Calculated properties

| crystal | symmetry | system | experimental value | functional | remark | result |
|---|---|---|---|---|---|---|
| Zn2AlBiO6 | #146 | - | - | r²SCAN | - | mean atomic volume 10.7 Å³ per atom |
| Ga3Al2AsBi4 | #44 | - | - | PET-OMat-S (machine-learned potential) | - | mean atomic volume 31.5 Å³ per atom |
| Rh2CoAl4 | #166 | - | - | r²SCAN | - | density ρ 6.277 g/cm^3; ⟨dNN⟩ 2.499 angstrom; a 4.139 angstrom; c lattice constant 19.93 angstrom; mean distance between the rhodium site and the 11 closest atoms 2.617 angstrom |
| MgAgAsO4 | #63 | - | - | r²SCAN | - | minimum optical phonon frequency ω_min at the Γ point (imaginary modes negative) 53.43 cm⁻¹ |
| CdAsP | #5 | - | - | r²SCAN | without LO-TO splitting | top zone-centre optical mode 434 cm⁻¹ |
| NaAg3TiSe4 | #215 | - | - | PET-OMAD-S (machine-learned potential) | - | longitudinal wave velocity of the polycrystalline aggregate 3.071 km s⁻¹; transverse wave speed cT in a polycrystalline solid 1.393 km s⁻¹; Debye temperature ΘD from the average sound velocity 157.9 K |
| YSH | #187 | -1.6% isotropic strain within the (11-20) plane | - | r²SCAN | - | a 3.706 angstrom; c lattice constant 3.687 angstrom; density ρ 4.565 g/cm^3; ⟨dNN⟩ 2.360 angstrom; minimum first-shell distance around S 2.808 angstrom; maximum distance from S to its first-shell neighbors 2.847 angstrom |
| LaIn2Al2 | #139 | - | - | MACE-MPA-0 (machine-learned potential) | - | maximum zone-centre vibrational frequency of the computational cell 243.9 cm⁻¹ |
| YNbP2 | R-3m | on the lattice of YHfP2 | - | HSE | - | theoretical E_gap 0.00 eV |
| PbO2 | I4/m | - | PbO2 (P42/mnm): highest zone-centre phonon = 653 cm⁻¹ (Raman) | HSE | without LO-TO splitting | top zone-centre optical mode 656 cm⁻¹ |
| ordered Sn0.4Si0.4Ge0.2 | #160 | uniaxially strained by -1.6% along [0001] | - | GGA-PBEsol | - | minimum optical phonon frequency ω_min at the Γ point (imaginary modes negative) 34.41 cm⁻¹ |
| CoNi3 | #166 | (0001) plane strained biaxially by +2.4%, remaining dimensions unchanged | - | HISS | - | theoretical E_gap 0.00 eV |
| HgZnSe2 | I-42d | at 4.5 GPa | - | r²SCAN | - | theoretical lowest direct band-gap energy E_dir 0.602 eV |
| W2RuNi | #25 | - | - | AM05 | - | E_f 0.06 eV/atom |
| Fe2CoGa | #216 | - | Fe2CoGa (L2_1, Fm-3m): saturation moment per atom = 1.27 μB | AM05 | - | net spin moment 1.24 μ_B/atom |
| Sc6SiGeC2 | #225 | +1.6% isotropic strain within the (001) plane | - | r²SCAN | - | mean atomic volume 17.8 Å³ per atom |